Compound  Symmetry  Case  Theory  Remark  Result  experimental value
LaPt$_2$Cd$_2$  I4/mmm  -  HSE  doubtful: it includes the strain energy of another functional's geometry  E$_{form}$ -0.81 eV per atom  -
Rb$_2$SrSnTe$_4$  I-42m  -  HSE  -  E$_{form}$ -1.06 eV per atom  -
Mn$_2$SnSi  Cmmm  -  GGA-PBEsol  -  cell volume per atom 13.2 Å³ per atom  -
TeO2  C2  -  WC  -  computed lowest direct band-gap energy E$_{dir}$ 2.724 eV  TeO2 (alpha-TeO2 (paratellurite), P41212): smallest direct gap 3.79 eV (powder, diffuse reflectance spectroscopy)
NbCu$_5$  Cmmm  -  HSE  -  cell volume per atom 13.0 Å³ per atom  -
AgCuCdSiTe4  I-4  +2% biaxial strain in the (110) plane  r²SCAN  -  cell volume per atom 30.4 Å³ per atom  -
BaPdGe$_2$  R-3m  -  PET-OMat-S (machine-learned potential)  -  lowest zone-centre optic mode frequency (negative when imaginary) 82.90 cm-1  -
PbSWO$_6$  P3  -  GGA-PBEsol  without LO-TO splitting  top zone-centre optical mode 968 cm-1  -
Ge$_2$As$_2$Te$_5$  P-3m1  (10-10) plane strained biaxially by -1.6%  B1WC  doubtful  computed lowest direct band-gap energy E$_{dir}$ 0.816 eV  -
Ba$_2$Ca$_4$HfO$_8$  I4/mmm  -  LDA  -  E$_{form}$ -3.34 eV per atom  -
Zr$_2$N$_2$O  C2/m  -  r²SCAN+D3(BJ)  -  E$_{form}$ -2.35 eV per atom  -
Mg4Ag3In  P4/mmm  -  HSE  -  computed E$_g$ 0.00 eV  -